Ge2ON2 (Cmc21): calculated and measured properties

Volume: calculated: vdW-DF-C09 13.59 Å³/atom; r²SCANh 13.73 Å³/atom; HSE06 hybrid DFT 13.9 Å³/atom; PET-OMAD-S (machine-learned potential) 13.82 Å³/atom; DFT (PBE) 14.29 Å³/atom; DFT (PBEsol) 13.86 Å³/atom; r²SCAN+D3(BJ) 13.62 Å³/atom; MS1 13.74 Å³/atom; PET-MAD-S 1.6 (machine-learned potential) 13.75 Å³/atom; BEEF-vdW 14.22 Å³/atom; BLYP 14.78 Å³/atom; r2SCAN meta-GGA 13.8 Å³/atom; PET-OMat-S+D3(BJ) (machine-learned potential) 13.8 Å³/atom; DFT-LDA 13.53 Å³/atom | lab: 13.68 Å³/atom (diffraction)